DFT results

Q: What does r²SCAN give for Ti2Si in P63/mmc, #194?
A: The shear modulus μ is 94.3 GPa, the elastic modulus is 233 GPa, the Poisson coefficient is 0.24, the crystal density is 4.58 g/cm³, the modulus of hydrostatic compression is 148 GPa and the elastic anisotropy index Aᵁ is 0.11.

Q: What does r2SCAN+rVV10 give for Cs2LiLuSb2 in Ibam?
A: The shear modulus μ is 9.6 GPa, the elastic modulus is 25.0 GPa, the Poisson coefficient is 0.30, the crystal density is 5.05 g/cm³, the modulus of hydrostatic compression is 20.5 GPa and the elastic anisotropy index Aᵁ is 1.4.

Task: estimate the r2SCAN+rVV10 result for Bi6AgS9 in C2/m, #12.
Answer: shear modulus μ 18.2 GPa, elastic modulus 48.8 GPa, Poisson coefficient 0.34, crystal density 6.83 g/cm³, modulus of hydrostatic compression 49.1 GPa and elastic anisotropy index Aᵁ 0.82

Q: What does r²SCAN give for Pt4Y3Ba8O18 in Pm-3m, #221?
A: The shear modulus μ is 46.2 GPa, the elastic modulus is 121 GPa, the Poisson coefficient is 0.31, the crystal density is 6.84 g/cm³, the modulus of hydrostatic compression is 106 GPa and the elastic anisotropy index Aᵁ is 1.4.

Q: What does r²SCAN give for GaInPdSr in R3m, #160?
A: The shear modulus μ is 26.0 GPa, the elastic modulus is 67.5 GPa, the Poisson coefficient is 0.30, the crystal density is 6.32 g/cm³, the modulus of hydrostatic compression is 53.0 GPa and the elastic anisotropy index Aᵁ is 0.27.

Task: estimate the r²SCAN result for SnAuDy in P63mc, #186.
Answer: shear modulus μ 47.6 GPa, elastic modulus 121 GPa, Poisson coefficient 0.27, crystal density 11.3 g/cm³, modulus of hydrostatic compression 85.2 GPa and elastic anisotropy index Aᵁ 0.24

Q: What does r²SCAN give for PdSi64 in P-43m, #215?
A: The shear modulus μ is 63.5 GPa, the elastic modulus is 156 GPa, the Poisson coefficient is 0.23, the crystal density is 2.43 g/cm³, the modulus of hydrostatic compression is 97.1 GPa and the elastic anisotropy index Aᵁ is 0.16.

Q: What does r²SCAN give for RuLaSr2O6 in P21/c, #14?
A: The shear modulus μ is 52.4 GPa, the elastic modulus is 139 GPa, the Poisson coefficient is 0.33, the crystal density is 5.79 g/cm³, the modulus of hydrostatic compression is 134 GPa and the elastic anisotropy index Aᵁ is 0.67.

Task: estimate the r²SCAN result for FrKN4 in I41/amd.
Answer: shear modulus μ 7.0 GPa, elastic modulus 18.9 GPa, Poisson coefficient 0.34, crystal density 3.77 g/cm³, modulus of hydrostatic compression 19.5 GPa and elastic anisotropy index Aᵁ 17

Task: estimate the r²SCAN result for Cu23Yb6 in Fm-3m, #225.
Answer: shear modulus μ 38.7 GPa, elastic modulus 102 GPa, Poisson coefficient 0.32, crystal density 9.59 g/cm³, modulus of hydrostatic compression 96.1 GPa and elastic anisotropy index Aᵁ 1.1

Task: estimate the r²SCAN result for Pd2Y3La2 in C2/m, #12.
Answer: shear modulus μ 20.2 GPa, elastic modulus 53.0 GPa, Poisson coefficient 0.31, crystal density 6.28 g/cm³, modulus of hydrostatic compression 47.5 GPa and elastic anisotropy index Aᵁ 0.17

Task: estimate the r2SCAN+rVV10 result for HgCu2GeTe3S in Cm, #8.
Answer: shear modulus μ 23.2 GPa, elastic modulus 61.5 GPa, Poisson coefficient 0.33, crystal density 6.54 g/cm³, modulus of hydrostatic compression 58.5 GPa and elastic anisotropy index Aᵁ 0.86

Q: What does r²SCAN give for Al12ZnMg3 in P4/mmm, #123?
A: The shear modulus μ is 38.8 GPa, the elastic modulus is 99.7 GPa, the Poisson coefficient is 0.29, the crystal density is 2.84 g/cm³, the modulus of hydrostatic compression is 77.8 GPa and the elastic anisotropy index Aᵁ is 0.10.

Q: What does r²SCAN give for InPO4 in I41/amd, #141?
A: The shear modulus μ is 67.1 GPa, the elastic modulus is 177 GPa, the Poisson coefficient is 0.32, the crystal density is 5.28 g/cm³, the modulus of hydrostatic compression is 151 GPa and the elastic anisotropy index Aᵁ is 1.8.
When InPO4 (Cmcm) is measured, the density is 4.9 g/cm³ and the bulk modulus is 97 GPa (powder, synchrotron XRD in a diamond anvil cell).

Task: estimate the r²SCAN result for Mg14ZrSn in Amm2.
Answer: shear modulus μ 21.2 GPa, elastic modulus 55.1 GPa, Poisson coefficient 0.30, crystal density 2.55 g/cm³, modulus of hydrostatic compression 45.7 GPa and elastic anisotropy index Aᵁ 0.51

Q: What does r²SCAN give for HfSr4O6 in R-3c, #167?
A: The shear modulus μ is 51.9 GPa, the elastic modulus is 132 GPa, the Poisson coefficient is 0.27, the crystal density is 6.02 g/cm³, the modulus of hydrostatic compression is 95.2 GPa and the elastic anisotropy index Aᵁ is 0.48.